First-principles data

Formula & Space group & System & measured & Theory & Remark & Result \\
\hline
GaSBr & - & freestanding sheet & - & DFT (PBEsol) & - & lattice parameter a 3.516 Å; unit cell dimension b 4.998 Å; average nearest-neighbor distance ⟨d$_{NN}$⟩ 2.443 Å; vertical distance between the top and bottom atoms 5.554 Å; shortest bond length from Ga to its first coordination sphere 2.393 Å; d$_{max}$ from Ga to its first coordination shell 2.543 Å \\
berthierite (FeSb$_{2}$S$_{4}$) & #62 & - & a = 11.401, b = 3.758, c = 14.148 Å (diffraction, on the paper's own axes), density = 4.64 g/cm³ (berthierite) & DFT (r2SCAN) & doubtful & lattice parameter a 11.31 Å; unit cell dimension b 3.644 Å; c 13.87 Å; mass density 4.966 g/cm^3; average nearest-neighbor distance ⟨d$_{NN}$⟩ 2.364 Å; shortest bond length from S to its first coordination sphere 2.249 Å \\